[PBEsol] CdS (space group R3m): volume = 24.7 Å³ per atom; vs measured: CdS (F-43m): volume = 24.81 Å³/atom (diffraction)
[r2SCAN+SOC] MgCd2Hg2Se5 (space group R3m): volume = 28.5 Å³ per atom
[PBEsol] La2AgZn3 (space group #8): volume = 21.8 Å³ per atom
[r2SCAN] ZrS2 (space group Pbca): volume = 20.1 Å³ per atom
[PBEsol] ZrNbGe2Sb2 (space group #99): volume = 19.6 Å³ per atom
[vdW-DF3-opt2] Zr8CuRuRh2 (space group #139): volume = 18.9 Å³ per atom
[HSE06] Gd2In (space group #194): volume = 29.2 Å³ per atom; vs measured: volume = 28.57 Å³/atom (diffraction)
[r2SCAN+D3(BJ)-ATM] Ba2Sn3O8 (space group #12), (001)-plane biaxial strain: -0.75%: volume = 16.0 Å³ per atom
[PET-OMat-S (machine-learned potential)] CaMgAg (space group #107): volume = 24.8 Å³ per atom
[MACE-MPA-0 (machine-learned potential)] TiSi2C3 (space group #156), under 5 GPa: volume = 11.1 Å³ per atom
[optB86b-vdW] BaCa2LaNi (space group #123): volume = 35.8 Å³ per atom
[PBEsol] LiLu2RuO6 (space group P21/c): volume = 10.7 Å³ per atom
[r2SCAN+rVV10] Ba3Fe2PbO9 (space group #164) (remark: not the ground state): volume = 13.1 Å³ per atom
[PBEsol] Pb3Si4Ge7 (space group #160): volume = 25.3 Å³ per atom
[r2SCAN+D3(BJ)] Na2LiN9 (space group C2/m): volume = 12.6 Å³ per atom
[PBEsol] Tl2ZrF6 (space group #164): volume = 17.3 Å³ per atom